Computed values

Within r2SCAN, ZrNbSi (space group #129) is found to have an average volume per atom of 18 Å³/atom.
Within r2SCAN+U, Cu3Ni2SbO6 (space group #12) is found to have an average volume per atom of 12 Å³/atom.
Within r2SCAN, Li2Mg11Cd4Ge2Te18 (space group #21) is found to have an average volume per atom of 34 Å³/atom.
Zr4Al2N (space group #51) was studied in PBEsol, where its average volume per atom equals 18 Å³/atom.
Within PBEsol, ThC (thorium monocarbide) (space group #194) is found to have an average volume per atom of 18 Å³/atom. In the lab, ThC (Fm-3m) shows a volume of 24.46 Å³/atom (diffraction).
Within r2SCAN, Al23B50 (space group #2) is found to have an average volume per atom of 9 Å³/atom.
Within HSE06, KLiCuPO4 (space group #5) is found to have an average volume per atom of 12 Å³/atom.
Within r2SCANh, RbTl3Sr8BiNb11O40 (space group Pm) is found to have an average volume per atom of 15 Å³/atom.
ZrCuGe (space group #139) was studied in PBEsol, where its average volume per atom equals 16 Å³/atom.
Sb2O3 (space group Pccn) was studied in r2SCANh, where its average volume per atom equals 17 Å³/atom. When it is measured, the volume is 16.56 Å³/atom (diffraction).
Sr2Hf7C7O2 (space group #139) was studied in r2SCAN, where its average volume per atom equals 13 Å³/atom.
FeTiN2 (space group R3m) was studied in r2SCAN, where its average volume per atom equals 10 Å³/atom.
Within r2SCAN, U2CN2 (space group #164) is found to have an average volume per atom of 14 Å³/atom.
KSnP (space group #186) was studied in r2SCAN+rVV10, where its average volume per atom equals 29 Å³/atom.
zinc-blende germanium carbide was studied in r2SCAN, where its average volume per atom equals 12 Å³/atom.
CsMo2O4F5 (space group C2/c) was studied in HSE06+D3, where its average volume per atom equals 17 Å³/atom.
Within r2SCAN, Ni2AlSi2 (space group #164) is found to have an average volume per atom of 13 Å³/atom.
MgGaS2Cl (space group #164) was studied in r2SCAN+rVV10, where its average volume per atom equals 21 Å³/atom.
Within r2SCAN+rVV10, SrMgSbBr (space group #166) is found to have an average volume per atom of 32 Å³/atom.
KTl2In3Se6 (space group #12) was studied in r2SCAN+rVV10, where its average volume per atom equals 27 Å³/atom.
Within r2SCAN, Ca7Ti8TcO24 (space group #25) is found to have an average volume per atom of 11 Å³/atom.
Within r2SCAN+rVV10, LiBiMg4Te3 (space group #160) is found to have an average volume per atom of 31 Å³/atom.
Lu2Hf3N6 (space group C2/m) was studied in PBEsol, where its average volume per atom equals 13 Å³/atom.
Within r2SCAN+rVV10, Na2Th2In2N (space group #164) is found to have an average volume per atom of 27 Å³/atom.